Simulation summary

| formula | symmetry | system | measured | method | mean atomic volume [Å³/atom] |
|---|---|---|---|---|---|
| Lu1 O4 Ta1 | Pnc2 | - | Lu1 O4 Ta1 (P2/c): volume 11.92 Å³/atom (diffraction) | HSE06 | 12.5 |
| As2 Ca1 Na2 Zn1 | Pmc2₁ | - | - | r2SCAN | 21.9 |
| In3 Pd4 Tb1 | P4/mmm | - | - | PBE | 19.0 |
| Ce1 Fe1 Si1 | I4₁md | - | - | r2SCAN | 20.1 |
| Fe2 Mn1 O6 Tc1 | P1̄ | - | - | r2SCAN+U | 10.7 |
| Y2GeI2 | P-3m1 | - | - | PBE | 36.0 |
| La1 Rb1 Te4 | P4/nbm | - | - | r2SCAN | 38.3 |
| C2 Cl1 P1 Ta5 | P3̄m1 | - | - | r2SCAN+rVV10 | 14.7 |
| Ac1 Lu1 O3 | Pnma | - | - | r2SCAN | 15.3 |
| Ca2HfTiO6 | R3 | - | - | r2SCAN | 12.8 |
| AlOSCl5 | P21/m | - | - | r2SCAN+D4 | 29.5 |
| BeMnO2 | P-4m2 | - | - | r2SCAN+U+rVV10 | 9.4 |
| Fe2 O5 Sr2 | Pnma | - | Fe2 O5 Sr2 (Ima2): volume 13.57 Å³/atom (diffraction) | r2SCAN+U | 13.6 |
| Co1 Fe1 Lu1 | Imma | - | - | PBE | 15.2 |
| KVB2O6 | Cc | - | - | r2SCAN | 12.5 |
| Ca7La2Os | R-3m | - | - | r2SCAN | 42.0 |
| Li2PtGe | F-43m | - | - | r2SCAN+rVV10 | 13.3 |
| Cl11 Mo3 O3 | P1 | - | - | r2SCAN+U+rVV10 | 24.6 |
| Bi2 La1 | Pnnm | - | - | r2SCAN+rVV10 | 32.0 |
| HfTa3O6 | R-3 | no spin | - | PBE | 14.2 |
| Mn1 O2 | C2/m | - | Mn1 O2 (P42/mnm): volume 9.25 Å³/atom (diffraction) | r2SCAN+U | 15.0 |
| Al6 Co1 La2 | Fm3̄m | - | - | PBE | 20.0 |
| C1 Cl1 Gd2 I1 | P3m1 | - | - | r2SCAN+rVV10 | 25.1 |
| Ca1 Mn2 Si2 | I4/mmm | - | - | r2SCAN | 17.6 |
| As2 Mn1 Rb2 | Ibam | - | - | r2SCAN | 33.1 |
| Gd1 Mg1 Ni3 Pt1 | R3m | - | - | r2SCAN+rVV10 | 14.9 |
| Ho2 S3 | R3̄c | - | - | r2SCAN | 24.9 |
| Li1 Mg1 N1 | P4₂/mmc | - | - | r2SCAN | 10.2 |
| Bi1 F3 Lu2 O3 | Cm | - | - | HSE06 | 13.6 |
| CeSc3(BO3)4 | R32 | - | volume 11.03 Å³/atom (diffraction) | PBE | 11.3 |
| LiLaTiO4 | Ama2 | - | LiLaTiO4 (P4/nmm): volume 12.28 Å³/atom (diffraction) | r2SCAN | 13.2 |
| CsLiZn2Br6 | I4/mcm | - | - | r2SCAN+rVV10 | 36.0 |